We ran TASK on trigonal Al2Bi2Se5 (space group #164) (on the lattice of In2Bi2Se5) and found that its DOS within ~0.2 eV of EF is 0.240 states/eV per atom.

We ran BEEF-vdW on monoclinic Pd3CoPtNi5 (space group #6) (on the lattice of Fe3CoPtNi5) and found that its DOS within ~0.2 eV of EF is 1.261 states/eV per atom, its spin polarization P close to the Fermi level is -65.11 % and its largest on-site spin moment is 1.794 μB.

We ran GGA-PBEsol on tetragonal Ni6InSb (space group #123) and found that its calculated band gap Eg is 0.00 eV.

We ran DFT-LDA on trigonal Ca2CdO3 (space group #164) and found that its elastic stiffness constant C33 is 231.0 GPa, its elastic stiffness constant C44 is 76.73 GPa, its Poisson's ratio (Hill) is 0.277, its isotropic aggregate VP is 6.918 km/s, its polycrystalline shear wave velocity is 3.841 km/s and its elastic-constant Debye temperature TD is 544.4 K.

We ran HSE06 hybrid DFT on cubic Cr4CoRh (space group #216) and found that its cell volume per atom is 11.5 Å3/atom.

We ran r2SCAN+D3(BJ) on triclinic C4H5NO4S (space group #2) (+1% biaxial strain in the (100) plane) (remark: doubtful) and found that its hole effective mass (harmonic mean over directions) is 7.027 mₑ.

We ran r2SCAN+rVV10 on triclinic C4H10N4O2 (space group #2) (at 4 GPa) and found that its cell volume per atom is 7.0 Å3/atom. Experiment gives C4H10N4O2 (P-1) at ambient pressure a volume of 8.77 Å³/atom (295 K, diffraction).

When rhombohedral Sc4NiPd2Zn (space group #166) is calculated with r2SCAN meta-GGA, the formation energy is -0.68 eV/atom.